{"compound": "M'-YTaO4", "space_group": "P2/c, #13", "system": "+4.5% shear, axes [010] and [100]", "method": "PBEsol", "lowest ω_opt(Γ) (< 0 if imaginary) [1/cm]": 116.9}
{"compound": "PbZn3Te4", "space_group": "P-43m, #215", "method": "rev-vdW-DF2", "formation energy per atom [eV atom⁻¹]": -0.28}
{"compound": "Lu5C", "space_group": "R-3m, #166", "method": "PET-OMAD-S (machine-learned potential)", "remark": "without LO-TO splitting", "maximum zone-center phonon frequency (no LO-TO splitting) [1/cm]": 438}
{"compound": "MgRh2In", "space_group": "Fm-3m, #225", "method": "SG4", "atomic volume [Å^3/atom]": 15.4}
{"compound": "CdZn5Te6", "space_group": "P3m1, #156", "method": "EV93", "calculated E_gap [eV]": 1.47}
{"compound": "AgSbTe2", "space_group": "R-3m, #166", "method": "r2SCAN", "electronic density of states near the Fermi level (within about 0.2 eV) [states/eV per atom]": 0.202, "Fermi-surface average of v_F [10⁵ m/s]": 6.027}
{"compound": "Sc2Te2Se", "space_group": "Cc, #9", "method": "GW (G0W0 from HSE06)", "calculated E_gap [eV]": 1.55}
{"compound": "In3AlP2As2", "space_group": "Amm2, #38", "method": "r2SCAN", "formation energy per atom [eV atom⁻¹]": -0.44}
{"compound": "LuScCu2O2Te2", "space_group": "P4mm, #99", "method": "MACE-MPA-0 (machine-learned potential)", "lowest ω_opt(Γ) (< 0 if imaginary) [1/cm]": 25.25}
{"compound": "BiGaS3", "space_group": "P21/m, #11", "method": "HSE06", "electron effective mass m* [m₀]": 0.42}
{"compound": "MgCdIn4O8", "space_group": "F-43m", "method": "PET-MAD-S 1.6 (machine-learned potential)", "Hill shear modulus [GPa]": 51.39, "E_Hill [GPa]": 137.9, "elastic modulus C11 [GPa]": 191.8, "elastic modulus C12 [GPa]": 122.4, "elastic modulus C44 [GPa]": 66.87, "ν_VRH": 0.342}
{"compound": "1T-HfSe2", "space_group": "P-3m1", "system": "+1.2% shear strain between [1-100] and [11-20]", "method": "r2SCANh", "calculated E_gap [eV]": 1.25, "experimental value": "unstrained HfSe2 (CdI2-type layered hexagonal, P-3m1): band gap = 1.22 eV (single crystal, 300 K, optical absorption)"}
{"compound": "LaY4Si2O12", "space_group": "C2/m, #12", "method": "HSE06", "calculated E_gap [eV]": 0.00}
{"compound": "BaYAgS3", "space_group": "Cmcm, #63", "method": "PET-OMAD-S (machine-learned potential)", "remark": "without LO-TO splitting", "maximum zone-center phonon frequency (no LO-TO splitting) [1/cm]": 285}
{"compound": "TiPtSSe3", "space_group": "Pm, #6", "system": "under biaxial strain of +0.75% in the (100) plane", "method": "rVV10", "lowest ω_opt(Γ) (< 0 if imaginary) [1/cm]": 84.41}
{"compound": "CoPdSn2", "space_group": "P-3m1, #164", "method": "r2SCAN", "formation energy per atom [eV atom⁻¹]": -0.17}
{"compound": "LiICl2", "space_group": "P63/mmc", "method": "PBEsol+D3(BJ)", "electron effective mass m* [m₀]": 0.48}
{"compound": "MgAl2TiO6", "space_group": "R3", "system": "-1.2% uniaxial strain along [0001]", "method": "HSE06", "calculated E_gap [eV]": 5.34}
{"compound": "β-Lu2Si2O7", "system": "P = 8 GPa", "method": "PET-OMat-S (machine-learned potential)", "atomic volume [Å^3/atom]": 12.1, "experimental value": "Lu2Si2O7 (C2/m) at ambient pressure: volume = 12.51 Å³/atom (293 K, diffraction)"}
{"compound": "Y2CuZnBi2O2", "space_group": "P-4m2, #115", "method": "PBEsol+U", "electronic density of states near the Fermi level (within about 0.2 eV) [states/eV per atom]": 0.140}
{"compound": "CaIr2SiPb", "space_group": "I4mm, #107", "method": "vdW-DF-cx", "electronic density of states near the Fermi level (within about 0.2 eV) [states/eV per atom]": 0.311}
{"compound": "ScGeIO6", "space_group": "P312", "system": "on the lattice of ScPbIO6", "method": "HSE06", "calculated E_gap [eV]": 3.40}
{"compound": "MgPb2Sn2Se5", "space_group": "R3m, #160", "system": "in the MgCd2Sn2Se5 lattice", "method": "HSE06", "calculated E_gap [eV]": 0.00}
{"compound": "SnSi5", "space_group": "I-4m2", "system": "at 3 GPa", "method": "BEEF-vdW", "calculated E_gap [eV]": 0.38}
{"compound": "MgAg2SnS4", "space_group": "P-42m, #111", "system": "under biaxial strain of -2% in the (001) plane", "method": "r2SCAN+D3(BJ)-ATM", "calculated E_gap [eV]": 0.99}
{"compound": "InGa2Al3Sb6", "space_group": "P3m1, #156", "system": "under biaxial strain of +2% in the (11-20) plane", "method": "PBEsol", "remark": "without LO-TO splitting", "maximum zone-center phonon frequency (no LO-TO splitting) [1/cm]": 308}
{"compound": "Fr2Na3Br4Cl", "space_group": "C2/m", "method": "HSE06", "calculated E_gap [eV]": 5.01}
{"compound": "Sc3Rh3Fe2CoCd3", "space_group": "Imm2, #44", "method": "r2SCAN", "remark": "doubtful: it relaxed to a cell whose proportions differ from the given one's by over 8%", "formation energy per atom [eV atom⁻¹]": -0.25}
{"compound": "epsilon-Ti2N", "space_group": "P42/mnm, #136", "system": "uniaxial strain ∥ [110]: -1.5%", "method": "PBEsol", "lowest ω_opt(Γ) (< 0 if imaginary) [1/cm]": 78.04}
{"compound": "ordered In0.5Al0.5P", "space_group": "P-4m2, #115", "system": "under biaxial strain of +3% in the (001) plane", "method": "PET-OMat-S+D3(BJ) (machine-learned potential)", "atomic volume [Å^3/atom]": 23.2}
{"compound": "ordered Hf0.5Ti0.5Se2", "space_group": "C2/m, #12", "method": "OFR2", "electronic density of states near the Fermi level (within about 0.2 eV) [states/eV per atom]": 0.117}
{"compound": "BaHfS3", "space_group": "R-3c", "method": "r2SCAN", "formation energy per atom [eV atom⁻¹]": -2.16}